Calculated properties

Task: estimate the DFT-PBE result for hexagonal ordered W₀.₅Mo₀.₅N [P6̄m2, hexagonal] (P6̄m2 ordering, 25% unlike pairs).
Answer: V/N 10.3 Å3/atom

Task: estimate the DFT-PBEsol result for half-Heusler SnPtTi.
Answer: V/N 19.4 Å3/atom
Measurements on it find a volume of 19.48 Å³/atom (diffraction).

Task: estimate the PET-OMAD-S+D3(BJ) (machine-learned potential) result for trigonal Sc₂YN₃ [P3̄m1, trigonal].
Answer: Hill shear modulus 155.8 GPa, E_VRH 370.3 GPa, elastic modulus C11 396.9 GPa, elastic modulus C12 97.12 GPa, elastic modulus C13 96.40 GPa and elastic modulus C33 407.6 GPa

Q: What does SevenNet-0 (machine-learned potential) give for MnFeCo3Ni3 [R-3m] (-0.8% biaxial strain in the (0001) plane)?
A: The E_strain is 1.044 meV/atom and the average in-plane stress (tensile positive) is -1.899 GPa.